Nb2CN [#6], O_C defect (site 1 of 3), 1 out of 6 | LAK | density of states N(E) averaged over approximately E_F ± 0.4 eV 0.366 states/eV per atom
HfZrSe2Te2 [P2/m], sheet, 2 layers | rVV10 | density of states N(E) averaged over approximately E_F ± 0.2 eV 0.143 states/eV per atom
In2GaAlAs4 [#8] | DFT-PBE | volume per atom 26.6 Å^3/atom
BaZnAsF [#129], V_Zn (q = 0) defect, 32-atom cell, μ_i = μ_i(pure element) | r2SCAN+D4 (remark: doubtful: it includes the strain energy of another functional's geometry) | formation energy E_f 1.97 eV
Ag2PdP2O7 [#15] | revPBE | calculated max. energy gap near E_F 0.989 eV | calculated energy gap between occupied and unoccupied states 0.989 eV
CoFe(11-20) surface [#187], 7.5 Å thick film | DFT-PBE (remark: not the ground state) | E_vac − E_F 4.09 eV
SrCaPBr [P4/mmm] | DFT-PBEsol | volume per atom 27.3 Å^3/atom
SnGe3Se2Te2 [Cm], (010) surface, 6.2 Å film | DFT-PBEsol | IP 4.69 eV
graphite (C) [P63/mmc], sheet, 4 layers | DFT (LDA) | softest optical mode frequency at q = 0 (negative if unstable) 19.76 cm^-1
Ti5NbN6 [#164] | rev-vdW-DF2 | density of states N(E) averaged over approximately E_F ± 0.4 eV 0.433 states/eV per atom
Hg2STe [R3m], Cu substituting for Hg (next to 1 S and 3 Te), 1 in 14 | DFT-PBEsol | density of states N(E) averaged over approximately E_F ± 0.4 eV 0.158 states/eV per atom
Li3Bi [P63/mmc], Sb substituting for Bi, 1 in 6 | DFT (LDA) | substitution energy E_sub -0.38 eV
MgZn3O4 [#38] | rigid-ion Morse (force field) | energy of mixing ΔE_mix (reference states: ZnO and MgO, both in space group P42/mnm) 0.015 meV/atom
CdHgSeTe [#160] | DFT-PBE (remark: doubtful: it includes the strain energy of another functional's geometry) | enthalpy of formation -0.31 eV/atom
WO3 [P4/nmm] | DFT-PBEsol | volume per atom 13.9 Å^3/atom [experimental value: volume = 13.83 Å³/atom (diffraction)]
Ge2SSe [#31] | rev-vdW-DF2 | cell parameter a 3.786 Å | length of lattice vector b 10.77 Å | cell length c 4.353 Å